Simulation summary

(102) NbVAsP surface in P21/m by r²SCAN => electron work function 4.02 eV
Y9C in R-3m, NM calculation by r²SCAN => mean atomic volume 30.7 Å³ per atom
LaCoHf2N4 in P-3m1 by r²SCAN (remark: the magnetic order is undecided) => net magnetization 0.00 μB per atom
Cu2HgO4 in P42/mmc by r2SCAN+rVV10 => mean atomic volume 13.1 Å³ per atom
La2TiAu4O2 in Pnma by r2SCAN+rVV10 => D_calc 10.89 g/cc, signed distance to the hull of all other phases (positive above) 53 meV/atom, cohesive energy 5.56 eV per atom, electronic density of states at the Fermi level N(E_F) 0.49 per eV per atom
tellurite (TeO2) by r2SCAN+D4 => pressure coefficient of the highest zone-center phonon frequency 0.84 cm⁻¹ per GPa, Gruneisen parameter of the highest-frequency Gamma-point phonon 0.04, Raman pressure coefficient ∂ω/∂p (highest-frequency Raman line) -0.78 cm⁻¹ per GPa, lowest Grüneisen coefficient of Brillouin-zone-centre vibrations with frequencies exceeding 50 cm⁻¹ -0.34, bulk modulus under hydrostatic pressure 32 GPa, maximum zone-center phonon frequency without the nonanalytic correction 758 cm⁻¹ [measured: TeO2 (P41212): highest zone-centre phonon = 786 cm⁻¹ (at 85 K, by Raman scattering, on a single crystal)]
Sc2CrFeC4 in P-6m2 by r²SCAN => mean atomic volume 10.4 Å³ per atom
Mg2Ti(CN2)N2 in P-3m1 by r2SCAN+rVV10 => mean atomic volume 9.9 Å³ per atom
(10-11) V9In2Bi surface in P-3c1 by r²SCAN => surface energy per unit area 1.74 J m⁻²
TcAu2Tl5 in P-6 by r²SCAN => formation energy 0.04 eV per atom
Sc3CoAs2 in Pnma by r²SCAN => B_0 104 GPa
Cu5Al3F24 in C2/m by r2SCAN+U => B_0 69 GPa
Ba3ZrO5 in C2/m by r²SCAN => formation energy -3.23 eV per atom
BaGdO in I4/mmm by r²SCAN => calculated energy gap 0.00 eV
Sc3InSe6 in Fdd2 by r2SCAN+rVV10 => net magnetization 0.00 μB per atom
K3OsNb2O9 in Cmcm by HSE => calculated energy gap 1.77 eV
BaCr2Te4 in C2/m by r²SCAN (remark: the magnetic order is undecided) => highest magnetic moment on any atom 3.35 μ_B, saturation magnetisation μ_0M_s 0.33 T, absolute value of the spin polarization at E_F 92 %, energy gain of the FM state over the most stable alternative spin configuration 0.0 meV per magnetic atom
SrCuMoN3 in P21/c, no spin by r²SCAN => formation energy -0.63 eV per atom
Ba2ZnO3 in C2/c by HSE => calculated energy gap 4.41 eV
Mo2SiO5 in I41/amd by HSE => calculated direct gap E_g^dir 2.37 eV, D_calc 5.07 g/cc
GaAl3O6 in R32 by r²SCAN => mean atomic volume 8.8 Å³ per atom
CaSc2O4 in Pnma by HSE => calculated energy gap 5.22 eV
(112) TiCrGe surface in Pnma by r²SCAN => surface energy per unit area 1.83 J m⁻²
CrAgIn8 in P4/nmm by r²SCAN => highest magnetic moment on any atom 3.21 μ_B, saturation magnetisation μ_0M_s 0.00 T, absolute value of the spin polarization at E_F 0.00 %
Lu2NiO4 in Pnma by r2SCAN+U (remark: the magnetic order is undecided) => highest magnetic moment on any atom 1.69 μ_B, saturation magnetisation μ_0M_s 0.29 T, energy gain of the FM state over the most stable alternative spin configuration 0.0 meV per magnetic atom
Zn3Fe2SiS8 in Pc by HSE => calculated direct gap E_g^dir 2.40 eV
TiVN2 in I41/amd by r2SCAN, at 300 K with vibrations => equilibrium volume at 300 K (r2SCAN + phonons) 9.38 Å³ per atom
Sr3Zn2O5 in Ccce by r²SCAN => net magnetization 0.00 μB per atom
CdGa2O2 in Pbca by r²SCAN => mean atomic volume 17.5 Å³ per atom
ScIn3O6 in P6/mmm by r²SCAN => formation energy -2.14 eV per atom
Ni5As4 in P21/m by r2SCAN+rVV10 => D_calc 8.25 g/cc, cohesive energy 4.34 eV per atom, electronic density of states at the Fermi level N(E_F) 0.486 per eV per atom
GeRuO3 in Pmn21 by r²SCAN => mean atomic volume 10.2 Å³ per atom